DFT results

Formula	Space group	System	Theory	Remark	Result	lab value
SnCo₄Nb₈Sb₃	Cm, monoclinic	-1.2% biaxial strain in the (100) plane	MACE-MPA-0 (machine-learned potential)	-	energy relative to the unstrained cell 3.201 meV/atom; mean in-plane stress, positive in tension -2.541 GPa	-
IrNiRh₄Zr₂	Cmmm, orthorhombic	-	DFT-r2SCAN	-	volume 14.9 Å³/atom	-
gallium vanadate	Cmcm, orthorhombic	-	DFT (LDA)	-	calculated band gap 3.14 eV	-
Zn₄CuCaBaGe₃	P4̄m2, tetragonal	-	DFT-r2SCAN	-	density of states within about 0.4 eV of the Fermi level 0.308 states/eV per atom	-
V2Rh2GaAl	P-6m2	-	DFT-r2SCAN	-	volume 13.6 Å³/atom	-
TaNb2Mn3	I4/mmm	I4/mmm order with 67% unlike pairs	DFT-r2SCAN	-	density of states within about 0.4 eV of the Fermi level 0.316 states/eV per atom; energy relative to the P4/mmm order 0.493 meV/atom	-
Hf₂LaKO₆	Amm2, orthorhombic	at 5 GPa	HSE06@PBE	-	calculated band gap 5.38 eV	-
BiIrCa₂O₆	R3̄, rhombohedral	-	DFT-PBEsol	without LO-TO splitting	highest zone-center phonon 611 cm-1	-
In₂Y₇Se₃	C2/m, monoclinic	-	DFT-r2SCAN	-	density of states within about 0.4 eV of the Fermi level 0.757 states/eV per atom	-
VTi₃O₈	C222, orthorhombic	-2.25% biaxial strain in the (100) plane, other dimensions held	PET-OMat-S (machine-learned potential)	-	energy relative to the unstrained cell 13.96 meV/atom; mean in-plane stress, positive in tension -8.915 GPa	-
AlYO₂S	P4mm, tetragonal	-	DFT (LDA)	doubtful	hole mass (harmonic mean over directions) 0.758 m_e	-
2H beta-CuCNS	-	-2.4% uniaxial strain along [1-100], other dimensions held	DFT-PBEsol	-	electron effective mass 0.75 m_e	-
Lu2SSe2	Immm	+1% uniaxial strain along [001]	DFT-PBEsol	-	hole mass (harmonic mean over directions) 0.327 m_e; energy relative to the unstrained cell 0.357 meV/atom; uniaxial stress, positive in tension 0.541 GPa	-
AlO₂	P1̄, triclinic	-	r²SCAN+D3(BJ)	-	volume 11.2 Å³/atom	AlO2 (Pnma): volume = 9.87 Å³/atom (diffraction)
Ga₃Sc₂YN₆	Cm, monoclinic	-	DFT (LDA)	-	electron effective mass 0.43 m_e	-
GaInNa₂Se₄	Amm2, orthorhombic	-	DFT-HSE06	-	electron effective mass 0.20 m_e	-
body-centered tetragonal niobium dioxide	I4₁/a, tetragonal	+1.2% shear strain between [001] and [110]	DFT-HSE06	without LO-TO splitting	highest zone-center phonon 834 cm-1	-
CoAl2	Fm-3m	-	DFT-HSE06	-	calculated band gap 0.00 eV	-
BiCu	Pmma, orthorhombic	-2% biaxial strain in the (001) plane	r²SCAN+D3(BJ)	doubtful	density of states within about 0.2 eV of the Fermi level 0.290 states/eV per atom	-
Ir₅CoSi₃	I4̄m2, tetragonal	-	DFT-PBEsol	-	lowest optical phonon at the zone centre (negative if imaginary) 66.29 cm⁻¹	-
RuHfGe	Pnma, orthorhombic	-	DFT-r2SCAN	-	density 11.87 g/cm³; mean distance to the nearest neighbour 2.591 Å; lattice constant a 6.434 Å; lattice constant b 4.140 Å; lattice constant c 7.401 Å; shortest distance from Ru to another atom 2.472 Å	-
CdTi2Mo	P4/mmm	-	LAK	-	volume 18.3 Å³/atom	-
NiRuMo₂Si₂	F4̄3m, cubic	-	PBEsol+DMFT	-	largest lasting moment of a d shell in the paramagnet 0.723 μB; largest instantaneous moment of a d shell 1.917 μB; mass enhancement of the quasiparticles 1.252	-
copper indium diselenide	R3̄m, rhombohedral	-	DFT-r2SCAN	-	formation energy -0.38 eV/atom	CuInSe2 (I-42d): formation enthalpy = -200 kJ/mol
Mg₈SSe₇	P3m1, trigonal	-4.5% biaxial strain in the (0001) plane	SCAN+rVV10	-	electron effective mass 0.22 m_e	-
ZnCoBa₂O₂S₂	P3m1, trigonal	+3.6% biaxial strain in the (0001) plane	PBEsol+SOC	-	largest spin moment on one atom 2.351 μB; largest orbital moment on one atom, in size 0.185 μB	-
AgPt₂Ir₃	Cm, monoclinic	-	DFT-r2SCAN	-	density of states within about 0.2 eV of the Fermi level 1.088 states/eV per atom	-
aluminum phosphate	P6₄22, hexagonal	+2% biaxial strain in the (0001) plane	DFT-r2SCAN	-	mean in-plane stress, positive in tension 2.387 GPa	-
TaCu3Al2	P63/mmc	-	DFT-PBEsol	-	density of states within about 0.4 eV of the Fermi level 0.350 states/eV per atom	-
Sr2Ca2Bi2Se	I4/mmm	at 4 GPa	r²SCAN+rVV10	-	median energy of the optical transitions 3.304 eV	-
C4H5N3O2	P1	at 1.5 GPa	HSE06+D3(BJ)	-	lowest optical phonon at the zone centre (negative if imaginary) 86.66 cm⁻¹	-
Al₈Au	I4/mmm, tetragonal	-0.75% biaxial strain in the (100) plane	DFT-r2SCAN	-	lattice constant c 3.946 Å; density 4.832 g/cm³; mean distance to the nearest neighbour 2.801 Å; shortest distance from Al to its first shell of neighbours 2.794 Å; longest distance from Al to its first shell of neighbours 2.856 Å; strain normal to the (100) plane 0.534 %	-